At the AM05 level, α-GeTe (#160) shows a lattice parameter a of 4.164 Å and a c-axis lattice parameter of 10.539 Å. In experiments on it, a = 4.19, c = 10.6 Å (rhombohedrally distorted NaCl type). According to LAK, Li2MoO3(TeO3) (P21/c) has a lattice parameter a of 5.427 Å, a b-axis lattice constant of 13.254 Å, a c-axis lattice parameter of 8.451 Å and a β of 124.33 deg. According to r2SCAN+D4, orthorhombic B₃Ni₄ has a lattice parameter a of 11.794 Å, a b-axis lattice constant of 2.972 Å and a c-axis lattice parameter of 6.490 Å. Experiment gives it a = 11.954, b = 2.982, c = 6.568 Å (diffraction, on the paper's own axes). According to PBE+D3, inverse spinel CoGa₂O₄ (#74) (remark: D3 may have made this false) has a lattice parameter a of 5.752 Å, a b-axis lattice constant of 5.980 Å and a c-axis lattice parameter of 8.454 Å.